Computed values

Calculations on Hg3O2(BF4)I2 in P21/c with r2SCAN+rVV10 yield a bulk modulus of 21 GPa.
With r2SCAN meta-GGA, we obtain for hexagonal Cr2CAs in P63/mmc a bulk modulus of 168 GPa.
With r2SCAN meta-GGA, we obtain for Ca4Y2Mn3Al9 in P-3m1 a bulk modulus of 62 GPa.
With r2SCAN meta-GGA, we obtain for monoclinic NaFeO3 in C2/m a bulk modulus of 94 GPa.
With r2SCAN meta-GGA, we obtain for orthorhombic FeNi2 in Immm a bulk modulus of 203 GPa.
Calculations on vanadium dioxide(B) with r2SCAN meta-GGA yield a bulk modulus of 172 GPa. Experimentally, VO2 (C2/m) has a bulk modulus of 129.1 GPa (nanostructure, X-ray diffraction in a diamond anvil cell).
With r2SCAN meta-GGA, we obtain for wolframite-type ScNbO4 in P2/c a bulk modulus of 180 GPa.
Calculations on orthorhombic DyPtAu in Cmcm with r2SCAN meta-GGA yield a bulk modulus of 129 GPa.
Calculations on tetragonal ErFeC in P42/mmc with r2SCAN meta-GGA yield a bulk modulus of 124 GPa.
Calculations on rhombohedral RbBaNiIrO6 in R-3m with r2SCAN meta-GGA yield a bulk modulus of 99 GPa.
With r2SCAN+U, we obtain for monoclinic Mg3MnVO5 in Cm a bulk modulus of 168 GPa.
Calculations on MgCr2C in P63/mmc with GGA-PBEsol yield a bulk modulus of 133 GPa.
Calculations on orthorhombic YCo2Cu3 in Cmmm with GGA-PBEsol yield a bulk modulus of 145 GPa.
With r2SCAN+U+rVV10, we obtain for orthorhombic manganese(III) fluoride in P212121 a bulk modulus of 35 GPa.
Calculations on rhombohedral Y2NiRuHg2Zn6 in R3m with r2SCAN meta-GGA yield a bulk modulus of 106 GPa.
Calculations on cubic Fe3Co4In in Im-3m with GGA-PBEsol yield a bulk modulus of 195 GPa.
Calculations on tetragonal SrRu2As2 in I4/mmm with r2SCAN meta-GGA yield a bulk modulus of 84 GPa.
Calculations on Zn3NiO4 in Cm with r2SCAN+U yield a bulk modulus of 131 GPa.
With r2SCAN+rVV10, we obtain for rhombohedral NaInSe2 in R-3m a bulk modulus of 46 GPa.
Calculations on monoclinic V3Si2O7 in C2/m with r2SCAN+U yield a bulk modulus of 81 GPa.
With r2SCAN meta-GGA, we obtain for hexagonal Ti4SiAs3 in P-6m2 a bulk modulus of 126 GPa.
With r2SCAN meta-GGA, we obtain for monoclinic FeInZr2AsO5 in P21/c a bulk modulus of 134 GPa.
With r2SCAN+rVV10, we obtain for rhombohedral AsTeCl in R3m a bulk modulus of 31 GPa.
With r2SCAN meta-GGA, we obtain for cubic TiV in Pm-3m a bulk modulus of 121 GPa.